First-principles data

formula  space group  system  measured  theory  remark  result
Fe3NiN  Pm-3m  at 6 GPa  Fe3NiN (Pm-3m) at ambient pressure: saturation moment per atom 1.44 μB  DFT-PBEsol  -  net magnetization 1.24 Bohr magnetons per atom
SnSiO4  P-421m  -  -  PBE+D3  -  theoretical band-gap energy 1.53 eV
Mn2RuO4  Cmce  -  -  PBE+U  -  largest atomic spin magnetic moment 4.590 μ_B
IrPt7Si8  Pm  -3% biaxial strain in the (100) plane  -  DFT-r2SCAN  -  volume per atom 14.5 Å³/atom
HfW2VO8  P2/m  on the lattice of HfW2NbO8  -  DFT-PBEsol  -  mean NN distance 1.984 angstrom; mean bond length between the V site and its 6 nearest neighbours 2.016 angstrom
brookite TiO2  Pbca  -1% uniaxial strain along [001]  unstrained TiO2 (anatase, I41/amd): electron mass 1 m_e (single crystal)  DFT (LDA)  -  electron band mass 1.65 mₑ
MoIr  Pm-3m  -  MoIr (Pmma): band gap 0 eV (a metal, no gap)  WC  -  theoretical band-gap energy 0.00 eV
osbornite (titanium mononitride)  -  -  volume 9.51 Å³/atom (diffraction)  DFT-PBEsol  -  volume per atom 9.3 Å³/atom
GaAl2P3  P3m1  -  -  DFT-PBEsol  -  mass density 2.946 g cm⁻³; mean NN distance 2.363 angstrom; a 3.862 angstrom; unit-cell edge length c 9.456 angstrom; mean bond length between the P site and its 4 nearest neighbours 2.364 angstrom
Lu2InGaO6  P-6m2  -  -  DFT-PBEsol  -  lowest Γ-point phonon frequency excluding acoustic modes (imaginary reported as negative) -55.83 cm-1
In2Ga3PSb4  R3m  -3% biaxial strain in the (10-10) plane, other dimensions held  -  DFT-PBE  -  strain energy per atom 20.18 meV atom⁻¹; direction-averaged in-plane stress σ_ip (positive for tension) -3.690 GPa
TaMoN2  P-6  +1% uniaxial strain along [11-20]  -  DFT-PBEsol  -  density of states N(E) averaged over approximately E_F ± 0.4 eV 0.458 states/eV per atom; strain energy per atom 0.971 meV atom⁻¹; tension-positive uniaxial stress 2.936 GPa
SiC  P-6m2  -  SiC (6H, P63mc): band gap 3.03 eV (0 K, indirect)  DFT-r2SCAN  -  theoretical band-gap energy 0.91 eV
Cs2Pb2Cl3Br3  Cm  +1.6% biaxial strain in the (100) plane  -  DFT-PBEsol  -  electron band mass 0.26 mₑ
Na  Im-3m  -  volume 37.71 Å³/atom (5 K, diffraction)  PET-OMAD-S (machine-learned potential)  -  volume per atom 36.2 Å³/atom
Au5Cu3Sn8  P2/m  +2% uniaxial strain along [001]  -  SCAN  -  theoretical band-gap energy 0.00 eV
Si2GeSn  Pmm2  -0.8% biaxial strain in the (001) plane  -  SevenNet-l3i5 (machine-learned potential)  -  volume per atom 24.3 Å³/atom
Ni3SO6  R3  +1.5% biaxial strain in the (0001) plane  -  r²SCAN+rVV10  not the ground state  volume per atom 9.2 Å³/atom
Mn2AsPTe6  -  nanosheet  -  r²SCAN+rVV10  -  theoretical band-gap energy 0.00 eV
CeC3O6H3  R3m  +2% biaxial strain in the (0001) plane  unstrained CeC3O6H3 (R3m): volume 10.49 Å³/atom (296 K, diffraction)  MACE-MPA-0 (machine-learned potential)  -  volume per atom 10.9 Å³/atom
InBSb2  R3m  -  -  SCAN  -  density of states N(E) averaged over approximately E_F ± 0.2 eV 0.162 states/eV per atom; mean Fermi speed 4.396 10⁵ m/s
rutile-type magnesium fluoride  -  -  electronic permittivity 1.9 (rutile), refractive index 1.38 (approximate), size of the birefringence 0.012 (single crystal, at 589.3 nm)  DFT-PBE  -  lowest Γ-point phonon frequency excluding acoustic modes (imaginary reported as negative) 90.76 cm-1; direction-averaged optical dielectric constant 1.971; orientationally averaged refractive index in the long-wavelength limit 1.404; optical birefringence (extraordinary minus ordinary) 0.012
AuNiSnBi  P3m1  -  -  DFT-PBEsol  doubtful  mean Fermi speed 7.382 10⁵ m/s
ZrHf3Si4  Pm  at 2 GPa  -  DFT (LDA)  -  theoretical band-gap energy 0.00 eV
Sn2Ge3Te5  C2/m  -  -  rev-vdW-DF2  -  lowest Γ-point phonon frequency excluding acoustic modes (imaginary reported as negative) -74.50 cm-1
CdSnSSe  P4/mmm  -  -  DFT-PBE  -  formation energy -0.42 eV/atom
ScNi2Si2  I4/mmm  -  -  DFT-PBE  -  ρλ figure of merit for c-axis transport 6.481 10⁻¹⁶ Ω m²
V2Mn2O5F7  C2  -  -  PBE+U  -  volume per atom 12.8 Å³/atom
CuAu-type InGaAs2  -  -0.75% biaxial strain in the (001) plane  -  DFT-PBE  -  a 4.183 angstrom; unit-cell edge length c 6.038 angstrom; mass density 5.256 g cm⁻³; mean NN distance 2.547 angstrom; minimum first-shell distance around Ga 2.513 angstrom; longest Ga–neighbour distance in the first coordination sphere 2.513 angstrom
hexagonal WC  P-6m2  -  -  DFT-PBEsol  -  lowest Γ-point phonon frequency excluding acoustic modes (imaginary reported as negative) 595.2 cm-1
GeBiInTe4  -  nanosheet  -  MS2  doubtful  valence band maximum below the vacuum level 5.17 eV
W2Se3Te  P3m1  +1% biaxial strain in the (0001) plane  -  rev-vdW-DF2  -  volume per atom 22.1 Å³/atom